Computed values

| Crystal | Space group | Case | Functional | Remark | Result | observed |
|---|---|---|---|---|---|---|
| Fe₂CoPt₂Ni₃ | Pmmm, orthorhombic | - | DFT (PBEsol) | - | lattice constant a 3.602 Å; lattice constant b 3.665 Å; lattice constant c 7.232 Å; density 12.82 g/cm³; mean distance to the nearest neighbour 2.549 Å; shortest distance from Pt to its first shell of neighbours 2.550 Å | - |
| Hf₂Pd₃Au₄ | C2/m, monoclinic | +2.4% [010] uniaxial strain | DFT (r2SCAN) | - | lattice constant a 9.272 Å; lattice constant b 4.093 Å; lattice constant c 8.632 Å; density 15.90 g/cm³; mean distance to the nearest neighbour 2.810 Å; shortest distance from Pd to its first shell of neighbours 2.771 Å | - |
| NaZrPO₅ | C2/c, monoclinic | - | DFT (r2SCAN) | - | lattice constant a 6.936 Å; lattice constant b 8.739 Å; lattice constant c 7.464 Å; density 3.653 g/cm³; mean distance to the nearest neighbour 1.736 Å; β of the conventional cell 115.2 ° | - |
| Nb₆MnMg | Pm3̄, cubic | -1.6% [111] uniaxial strain | DFT (r2SCAN) | - | lattice constant a 5.155 Å; density 7.720 g/cm³; mean distance to the nearest neighbour 2.573 Å; shortest distance from Mn to its first shell of neighbours 2.826 Å; longest distance from Mn to its first shell of neighbours 2.893 Å; mean transverse strain 0.714 % | - |
| Ba₂Ag₂Te₂Se | C2/m, monoclinic | - | hybrid DFT (HSE06) | - | lattice constant a 15.35 Å; lattice constant b 4.787 Å; lattice constant c 7.042 Å; density 5.585 g/cm³; mean distance to the nearest neighbour 2.869 Å; β of the conventional cell 108.6 ° | - |
| Ni2CuSn | Ama2 | at 4 GPa | DFT (r2SCAN) | - | lattice constant a 4.223 Å; lattice constant b 9.172 Å; lattice constant c 5.227 Å; density 9.830 g/cm³; mean distance to the nearest neighbour 2.522 Å; mean distance from the Cu site to its 12 nearest neighbours 2.612 Å | - |
| C₁₈H₁₀F₃NO₆S₄ | P1̄, triclinic | - | rVV10 | - | lattice constant a 7.880 Å; lattice constant b 8.011 Å; lattice constant c 16.46 Å; density 1.802 g/cm³; mean distance to the nearest neighbour 1.281 Å; shortest distance from O to its first shell of neighbours 1.222 Å | a = 7.893, b = 8.096, c = 16.569 Å (single crystal, 300 K, single-crystal X-ray diffraction, on the paper's own axes) |
| RbCaH₃ | Pm3̄m, cubic | - | hybrid DFT (HSE06) | - | lattice constant a 4.530 Å; density 2.296 g/cm³; mean distance to the nearest neighbour 2.453 Å; shortest distance from Rb to its first shell of neighbours 3.203 Å; longest distance from Rb to its first shell of neighbours 3.203 Å | a = 4.547 Å (experimental value quoted from Sato et al.) |
| Pt7Sn | Fm-3m | - | DFT (r2SCAN) | - | lattice constant a 7.974 Å; density 19.44 g/cm³; mean distance to the nearest neighbour 2.819 Å | - |
| Au₃Cu₄Si | P4/mmm, tetragonal | at 9 GPa | DFT (r2SCAN) | doubtful | lattice constant a 2.761 Å; lattice constant c 14.03 Å | - |
| CaGe₄O₉ | C2, monoclinic | (010) plane strained biaxially by -0.5% | DFT (r2SCAN) | - | lattice constant a 7.182 Å; lattice constant b 11.18 Å; lattice constant c 4.703 Å; density 4.650 g/cm³; mean distance to the nearest neighbour 1.806 Å; shortest distance from O to its first shell of neighbours 1.742 Å | unstrained CaGe4O9 (hexagonal): density = 4.61 g/cm³ |
| YMn₂Co₂ | I4/mmm, tetragonal | (110) plane strained biaxially by +1% | DFT (r2SCAN) | doubtful | lattice constant a 3.918 Å; lattice constant c 10.26 Å; density 6.680 g/cm³; mean distance to the nearest neighbour 2.443 Å; shortest distance from Y to its first shell of neighbours 2.954 Å; longest distance from Y to its first shell of neighbours 3.227 Å | - |
| orthorhombic MgSiN₂ | Pna2₁, orthorhombic | +0.8% [001] uniaxial strain | hybrid DFT (HSE06) | - | lattice constant a 5.260 Å; lattice constant b 6.427 Å; lattice constant c 5.018 Å; density 3.149 g/cm³; mean distance to the nearest neighbour 1.821 Å; shortest distance from N to its first shell of neighbours 1.732 Å | MgSiN2 (Pna21): a = 5.282, b = 6.459, c = 4.986 Å (293 K, powder XRD, on the paper's own axes); unstrained MgSiN2 (Pna21): density = 3.12 g/cm³ (X-ray density, X-ray powder diffraction) |
| Al₃BAs₃Sb | Amm2, orthorhombic | - | hybrid DFT (HSE06) | - | lattice constant a 3.927 Å; lattice constant b 7.878 Å; lattice constant c 11.26 Å; density 4.180 g/cm³; mean distance to the nearest neighbour 2.299 Å; shortest distance from Sb to its first shell of neighbours 2.359 Å | - |
| RbKH2S2O6 | P1 | +3% uniaxial strain along [001] | hybrid DFT (HSE06) | - | lattice constant a 4.994 Å; lattice constant b 5.842 Å; lattice constant c 6.910 Å; density 2.600 g/cm³; mean distance to the nearest neighbour 1.547 Å; shortest distance from S to its first shell of neighbours 1.478 Å | - |
| brownmillerite Ba₂In₂O₅ | - | - | DFT (r2SCAN) | - | lattice constant a 16.71 Å; lattice constant b 6.145 Å; lattice constant c 5.989 Å; density 6.312 g/cm³; mean distance to the nearest neighbour 2.218 Å | a = 16.754, b = 6.105, c = 5.973 Å (diffraction, on the paper's own axes) |